LaRhTe in F-43m
functional: r²SCAN+rVV10
V/N: 25.2 A^3/atom

NiPd4Cu4 in I4/mmm
functional: r2SCAN meta-GGA
V/N: 13.0 A^3/atom

KMnIrAs2 in I-4m2
functional: r2SCAN meta-GGA
V/N: 21.4 A^3/atom

C21H16OS in P-1
functional: r²SCAN+rVV10
V/N: 9.8 A^3/atom

Li2UTa3N6 in C2/m
functional: r2SCAN meta-GGA
V/N: 11.0 A^3/atom

C14H15BrO4S in P-1
functional: r²SCAN+rVV10
V/N: 9.9 A^3/atom

alluaudite-type AgNi3(HPO4)2(PO4)
functional: r²SCAN+U
V/N: 10.1 A^3/atom
lab value: volume = 10.13 Å³/atom (293 K, diffraction)

Rb6H5Cl in C2/m
functional: r²SCAN+rVV10
V/N: 28.2 A^3/atom

PdTaF6 in I4/mmm
functional: r2SCAN meta-GGA
V/N: 20.1 A^3/atom

RbAu3S2 in P-3m1
functional: r²SCAN+rVV10
V/N: 26.4 A^3/atom

Tl2Ra2Cu2HgO8 in I4mm
functional: r²SCAN+U
V/N: 15.1 A^3/atom

TiTa5Mo6 in Immm
functional: r2SCAN meta-GGA
V/N: 16.5 A^3/atom

Na2LaPuS4 in P2/m
functional: r2SCAN meta-GGA
V/N: 24.7 A^3/atom

C17H11BrN2 in P-1
functional: r²SCAN+rVV10
V/N: 10.1 A^3/atom

KCuZrTe2Se in Cmcm
functional: r²SCAN+rVV10
V/N: 26.7 A^3/atom

Rb3PuO4 in P2/c
functional: r²SCAN+U
V/N: 19.9 A^3/atom